At the r²SCAN level, Y₃Cu₄Al₂ (C2/m) shows a density of states within about 0.2 eV of the Fermi energy of 0.619 states/eV per atom.
At the HSE06+D3 level, C₂H₈N₂ (P2₁/c) (at 3 GPa) shows an atomic volume of 6.1 A^3/atom. In experiments on C2H8N2 (P21/c) at ambient pressure, the volume is 7.19 Å³/atom (296 K, diffraction).
According to PBEsol+U, Ba₂NiF₆ (P-3m1) has a net magnetic moment μ of 0.22 μB/atom.
At the GGA-PBEsol level, Bi3SbS3 (P21/m) (+1% biaxial strain in the (100) plane) shows a computed smallest direct gap of 0.557 eV.
At the MACE-MPA-0 (machine-learned potential) level, CoIn2Si2 (C2/m) shows a bulk modulus K of 79 GPa.
At the r²SCAN level, ZnGe3C2 (P3m1) shows an E_form of 0.76 eV atom⁻¹.
According to GGA-PBEsol, L12 Ni3Sn (Pm-3m) (-1% biaxial strain in the (001) plane) has an atomic volume of 12.3 A^3/atom. As measured, unstrained Ni3Sn (Pm-3m) has a volume of 13.03 Å³/atom (diffraction).
At the PET-OMat-S (machine-learned potential) level, TaNb3AsP3 (Cm) (at 10 GPa) shows an atomic volume of 15.7 A^3/atom.